DFT results

Within DFT (PBEsol), the Cr-Fe-Co-Cu compound CrFeCoCu [F4̄3m] is found to have an E_f of 0.3 eV per atom. Within DFT (PBE), cubic CaVO3 [Pm-3m] (at 9 GPa) is found to have a volume per atom of 11 Å3/atom. Within PBE+D3(BJ), alpha-zirconium nitride bromide (+1.6% (001) biaxial strain, out-of-plane dimension fixed) is found to have a strain energy of 6.502 meV per atom and a mean in-plane stress σ_∥ (positive = tensile) of 3.075 GPa. IrNi3Si4 [Pm] (+1.5% biaxial strain in the (010) plane, other dimensions held) was studied in r2SCAN meta-GGA, where its average nearest-neighbor distance equals 2.324 Å, its smallest first-neighbour distance of silicon equals 2.290 Å and its first-shell Si bond distance (max.) equals 2.712 Å. Within DFT (PBEsol), the gallium aluminum oxide GaAlO₃ [Cm] ((001) plane strained biaxially by +2%) is found to have a volume per atom of 10 Å3/atom. Within r2SCAN meta-GGA, Cu₂PbGeO₄ [P3̄m1] (remark: doubtful: it includes the strain energy of another functional's geometry) is found to have an E_f of -0.7 eV per atom. rutile zinc(II) fluoride [P4₂/mnm] was studied in DFT (PBEsol), where its calculated smallest direct gap equals 3.313 eV. Measurements on it find a band gap of 7.0 eV. Within PET-MAD-S 1.6 (machine-learned potential), the lead mercury fluoride PbHgF₃ [R3c] is found to have a polycrystalline shear modulus in the Voigt-Reuss-Hill approximation of 9.93 GPa, an isotropic Young's modulus in the Voigt–Reuss–Hill (VRH) scheme of 27.74 GPa, an elastic constant C11 of 76.23 GPa, an elastic constant C12 of 59.58 GPa, an elastic constant C13 of 30.76 GPa and an elastic constant C33 of 44.92 GPa. Within PET-MAD-S 1.6 (machine-learned potential), Ga₂Al₅P₂As₅ [R3m] (uniaxial strain ∥ [11̄00]: -4.5%, transverse dimensions constant) is found to have a strain energy of 20.09 meV per atom and a uniaxial tensile stress (negative in compression) of -6.634 GPa. fcc copper was studied in DFT (PBEsol) (remark: doubtful), where its polycrystalline shear modulus in the Voigt-Reuss-Hill approximation equals 62.05 GPa, its isotropic Young's modulus in the Voigt–Reuss–Hill (VRH) scheme equals 166.5 GPa, its elastic constant C11 equals 217.0 GPa, its elastic constant C12 equals 153.7 GPa, its elastic constant C44 equals 97.19 GPa and its ν (Hill average) equals 0.341. Experiment gives it a shear modulus of 45 GPa (291 K), a Young's modulus of 125 GPa (fcc), a C11 of 168 GPa (single crystal, 300 K), a C12 of 123 GPa (fcc, single crystal, 298 K), a C44 of 74.64 GPa (fcc, 300 K, electromagnetic acoustic resonance) and a Poisson's ratio of 0.35 (fcc). Within r2SCAN meta-GGA, the hafnium zirconium nitride HfZrN₂ [P3̄m1] (-0.75% axial strain in the [112̄0] direction) is found to have a volume per atom of 12 Å3/atom. Within MACE-MPA-0 (machine-learned potential), the titanium vanadium oxide Ti₃VO₈ [Cm] ((001) plane strained biaxially by -0.5%) is found to have a strain energy of 0.498 meV per atom and a mean in-plane stress σ_∥ (positive = tensile) of -1.304 GPa. CsCl-type nickel monoaluminide was studied in r2SCAN meta-GGA, where its DOS near E_F (about ±0.2 eV) equals 0.396 states/eV per atom and its ⟨v_F⟩ equals 7.628 10⁵ m/s. Within DFT (PBEsol), Hf3Nb2N5 [R-3m] (at 12 GPa) is found to have a DOS near E_F (about ±0.2 eV) of 0.331 states/eV per atom. the rubidium scandium titanium oxide RbScTiO₄ [I4mm] was studied in r2SCAN meta-GGA, where its volume per atom equals 15 Å3/atom. orthorhombic platinum monosilicide [Pnma] (-1% axial strain in the [100] direction) was studied in PET-OMAD-S (machine-learned potential), where its volume per atom equals 15 Å3/atom. In the lab, unstrained PtSi (Pnma) shows a volume of 14.95 Å³/atom (diffraction). Within DFT (PBEsol), the scandium indium gallium nitride Sc₂InGa₃N₆ [Pm] ((010) plane strained biaxially by -1.5%) is found to have an electron effective mass m* of 0.22 m_e. A sheet of magnesium diiodide (MgI₂) was studied in DFT (PBEsol), where its calculated smallest direct gap equals 4.083 eV. Within DFT (PBEsol), the tantalum molybdenum nitride TaMoN₂ [P6̄m2] (remark: without LO-TO splitting) is found to have a highest Γ-point phonon frequency of 583 cm⁻¹. Within PET-OMat-S (machine-learned potential), AgAsO₂ [C2] (+1.5% axial strain in the [001] direction) is found to have a volume per atom of 18 Å3/atom. Within PBE+U, sodium trivanadate (NaV₃O₈) [P2₁/m] is found to have an E_f of -2.3 eV per atom. rutile (titanium(IV) oxide) ((001) plane strained biaxially by +0.75%) was studied in B3LYP, where its calculated smallest direct gap equals 3.642 eV. When unstrained TiO2 (rutile, P42/mnm) is measured, the smallest direct gap is 3.2 eV. Within PET-OMat-S (machine-learned potential), the cadmium zinc telluride CdZnTe₂ [P4̄m2] ((110) plane strained biaxially by -2.4%) is found to have a softest optical mode frequency at q = 0 (negative if unstable) of 41.71 cm⁻¹. Within r2SCAN+rVV10, marcasite-type nickel diantimonide (+1.6% (010) biaxial strain, out-of-plane dimension fixed) is found to have a DOS near E_F (about ±0.2 eV) of 0.396 states/eV per atom. Within DFT (PBEsol), the scandium aluminum nitride Sc₂AlN₃ [P3̄m1] (+2% axial strain in the [11̄00] direction) is found to have a strain energy of 4.574 meV per atom and a uniaxial tensile stress (negative in compression) of 7.182 GPa. Within DFT-LDA, SnBiSbSe₄ [R3m] is found to have a volume per atom of 25 Å3/atom. Within HSE06 hybrid DFT, BAs [P63/mmc] (at 3 GPa) is found to have a calculated band gap of 0.0 eV. Experimentally, BAs (cubic (zinc blende), F-43m) at ambient pressure has a band gap of 1.82 eV (single crystal, 300 K, UV-visible absorption). the cesium rubidium lead iodide CsRbPb₂I₆ [P4/mmm] was studied in PET-MAD-S 1.6 (machine-learned potential), where its volume per atom equals 51 Å3/atom. zinc-blende GaSb [F-43m] (+4.5% biaxial strain in the (001) plane) was studied in DFT (PBEsol) (remark: without LO-TO splitting), where its highest Γ-point phonon frequency equals 208 cm⁻¹. In the lab, unstrained GaSb (zinc blende, F-43m) shows a highest zone-centre phonon of 225.6 cm⁻¹ (Raman scattering). Within DFT (PBE), In₄GaPAs₄ [I4mm] ((001) plane strained biaxially by +2.25%) is found to have a calculated band gap of 0.0 eV. Within DFT (PBE), diamond-cubic germanium [Fd3̄m] (P = 1.5 GPa) is found to have a volume per atom of 23 Å3/atom. Measurements on Ge (Fd-3m) at ambient pressure find a volume of 22.64 Å³/atom (298 K, diffraction). the lithium tungsten oxide LiW₂O₆ [Fm3̄m] was studied in PET-OMAD-S (machine-learned potential), where its polycrystalline longitudinal elastic wave velocity v_l equals 7.423 km s⁻¹, its S-wave velocity of the polycrystalline material equals 4.064 km s⁻¹ and its Θ_D (elastic) equals 581.1 K.